We ran GGA-PBEsol on ordered AlP₀.₅As₀.₅ (R3m) (uniaxial strain ∥ [11̄00]: -0.5%) and found that its lowest optical phonon at the zone centre (negative if imaginary) is 84.79 cm⁻¹, its mean electronic relative permittivity is 8.891 and its long-wavelength refractive index (mean over directions) is 2.982.
We ran HSE06@PBE on vacancy-ordered double perovskite rubidium hexachloroplatinate(IV) (Fm3̄m) and found that its computed band gap is 3.3 eV.
We ran GGA-PBEsol on Pt₂Pb₇Sn (Cm) and found that its formation energy is -0.1 eV per atom.
When TaNbO₅ (Pm) (uniaxial strain ∥ [001]: -1%) is calculated with PET-OMat-S (machine-learned potential), the volume is 14 Å³ per atom.
When platinum silicide (PtSi) (Pm3̄m) is calculated with GGA-PBEsol, the density is 13.08 g/cm³, the mean distance to the nearest neighbour is 2.640 Å, the lattice constant a is 3.048 Å and the shortest distance from Pt to another atom is 2.640 Å. In experiments on PtSi (Pnma), the density is 12.4 g/cm³ (300 K).
We ran GGA-PBE on beta-scandium and found that its density of states within about 0.2 eV of the Fermi level is 2.587 states/eV per atom, its mean Fermi velocity is 2.243 10⁵ m/s, its elastic constant C11 is 52.48 GPa, its elastic constant C12 is 53.09 GPa, its elastic constant C44 is 31.26 GPa and its shear modulus (Hill average) is 11.47 GPa. Experiment gives Sc (P63/mmc) a shear modulus of 29.4 GPa (298 K).
When 3R-niobium disulphide is calculated with r²SCAN (remark: doubtful: it includes the strain energy of another functional's geometry), the formation energy is -1.2 eV per atom. In experiments on NbS2 (phase not stated), the formation enthalpy is -356 kJ/mol (298.15 K).
When ScPb₂NbO₆ (Amm2) (-1% (001) biaxial strain) is calculated with MS2 (remark: doubtful), the mean electron effective mass is 0.35 electron masses.
We ran rSCAN on Ga₂O₂Se (I4/mmm) and found that its density of states within about 0.2 eV of the Fermi level is 0.166 states/eV per atom.
When InGa2As3 (P63mc) (on the lattice of InGa2Sb3) is calculated with GGA-PBE, the bulk modulus is 15 GPa.
When MgB₂C₂ (Pnnm) is calculated with HSEsol, the computed band gap is 2.2 eV.
When zinc silicon nitride (ZnSiN₂) (P3m1) (under 5 GPa pressure) is calculated with GW (G0W0 from PBE), the computed band gap is 2.2 eV.
When ordered CuCrP₀.₅As₀.₅ (P4mm) is calculated with revTPSS, the net magnetic moment is 0.0 μB per atom.
We ran HSE06+SOC on PtTe2 (P-3m1) and found that its computed band gap is 0.0 eV. In the lab, PtTe2 (1T monolayer, P-3m1) shows a band gap of 0.51 eV (monolayer, film, scanning tunneling spectroscopy).
When KYS₂ (R3̄m) (uniaxially strained by +1.5% along [112̄0], zero transverse strain) is calculated with GGA-PBEsol, the hole mass (harmonic mean over directions) is 0.544 m_e, the energy relative to the unstrained cell is 1.552 meV/atom and the uniaxial stress, positive in tension is 1.392 GPa.
When ScTi₆V (P6̄m2) is calculated with LDA, the volume is 16 Å³ per atom.
When KEuHfWO6 (F-43m) (at 6 GPa) is calculated with TPSS, the largest spin moment on one atom is 6.414 μB.
When an ultrathin sheet of SiPH₆F is calculated with PBE0@PBE, the computed smallest direct gap is 7.430 eV.
We ran PET-OMAD-S (machine-learned potential) on Al₃PAs₂ (P3m1) and found that its elastic constant C44 is 32.31 GPa, its Poisson's ratio (Hill average) is 0.280, its Vickers hardness (empirical estimate) is 5.610 GPa, its longitudinal speed of sound in a polycrystal is 6.084 km/s, its transverse speed of sound in a polycrystal is 3.362 km/s and its elastic Debye temperature is 397.8 K.
We ran GGA-PBEsol on ordered W₀.₇₅Mo₀.₂₅Si₂ (C2/m) (under 5 GPa pressure) and found that its lattice constant a is 12.31 Å, its lattice constant b is 3.179 Å, its lattice constant c is 8.406 Å, its density is 9.204 g/cm³, its mean distance to the nearest neighbour is 2.583 Å and its shortest distance from W to its first shell of neighbours is 2.592 Å.
We ran MACE-MPA-0 (machine-learned potential) on ordered ZnS₀.₅Te₀.₅ (R3m) (uniaxial strain ∥ [0001]: +0.75%) and found that its volume is 25 Å³ per atom.
We ran GGA-PBEsol on α-lithium nitride (-1% (0001) biaxial strain) and found that its strain normal to the (0001) plane is 0.095 %.
We ran LDA on PtSeTe (P3m1) and found that its formation energy is -0.4 eV per atom.
We ran GGA-PBEsol on MnCo₇ (P4/mmm) (+1.2% (001) biaxial strain) and found that its net magnetic moment is 1.4 μB per atom.